compound; space group; system; method; remark; result; experimental value
ZnTl2Te2; Ibam, #72; -; r2SCAN+rVV10; -; volume per atom 33 Å³/atom; -
Fe6NbGe6; P6/mmm, #191; -; r²SCAN; -; incompressibility 148 GPa; -
MoPr2C2; P42/mnm, #136; -; r²SCAN; -; volume per atom 18 Å³/atom; volume = 17.44 Å³/atom (diffraction)
W2Mo; Fmmm; (115) surface; r²SCAN; -; workfunction 4.5 eV; -
GaTlTe2; I4/mcm, #140; -; r2SCAN+rVV10; -; "theoretical density 7.36 g/cm^3; E_coh 2.64 eV per atom; electronic DOS g(EF) 0.134 per eV per atom"; -
Er2Ir2Al; Immm; -; r²SCAN; -; "modulus of rigidity 48 GPa; tensile modulus 129 GPa"; -
Cd2CaP2; P-3m1, #164; -; r²SCAN; -; magnetic moment per atom 0.0 μB per atom; -
PtGd3(031) surface; Pnma, #62; -; r²SCAN; -; γ_surf 0.9 J/m2; -
CaFe2I8; P-3m1; -; r²SCAN; -; volume per atom 42 Å³/atom; -
MgIn2S4; P4122; -; r2SCAN+rVV10; -; "hole self-trapping energy 0.07 eV; ε_STH − ε_VBM 0.42 eV"; -
LuMg4Ga2; Cmmm; -; r²SCAN; -; volume per atom 21 Å³/atom; -
AlGa10ZnZr4; Pmm2, #25; -; r2SCAN+rVV10; -; magnetic moment per atom 0.0 μB per atom; -
fcc Ni(100) surface; -; treated as non-magnetic; r²SCAN; -; workfunction 5.0 eV; work function = 5.22 eV (fcc, single crystal, (100) face, photoemission)
Y4C7; P21/c, #14; -; r2SCANh; -; volume per atom 14 Å³/atom; -
BiLiS2(10-14) surface; R-3m, #166; -; band alignment in G0W0 (on r2SCAN's bands); -; "ionization energy (G0W0) 5.51 eV; G0W0 electron affinity of the most stable surface 3.33 eV"; -
Fe5Si(0001) surface; P-3m1, #164; -; r²SCAN; -; γ_surf 2.5 J/m2; -
cubic W2ZrO8; P213, #198; substitutional Mn impurity at the Zr site; r2SCAN, against HSE06's band edges; -; "position of the defect's donor level below E_CBM 4.38 eV; acceptor ionization energy ΔEA from the valence band edge 2.78 eV; min(ET − EV, EC − ET) for the deepest defect level 2.40 eV"; -
PdBaS2; Cmcm, #63; -; r2SCANh; -; "calculated min. direct gap 1.13 eV; calculated fundamental gap including spin–orbit effects 1.13 eV; theoretical density 4.95 g/cm^3; energy relative to the most stable decomposition products 0 meV per atom"; -
Ga2AsS(103) surface; P4/mmm, #123; -; r²SCAN; -; workfunction 4.6 eV; -
rock-salt YSb; Fm-3m; -; GGA-PBEsol; -; incompressibility 66 GPa; bulk modulus = 66 GPa (NaCl type)
Pt4La2B(10-1) surface; P21/m, #11; -; GGA-PBEsol; -; γ_surf 1.0 J/m2; -
Mo4Ti; I4/m, #87; -; r²SCAN; 62% if the elements aren't told apart; percentage area of the main crystallographic form in the equilibrium habit 44.1 %; -
SnIrTb(11-21) surface; P-62m, #189; -; RPBE; -; "hydrogen adsorption energy calculated with the RPBE functional -0.56 eV; E_ads of CO (RPBE) -1.72 eV; RPBE adsorption energy of H relative to that of CO 1.16 eV"; -
ordered SrIn0.5Al1.5; Cm, #8; -; r²SCAN; -; "modulus of rigidity 33 GPa; tensile modulus 80 GPa"; -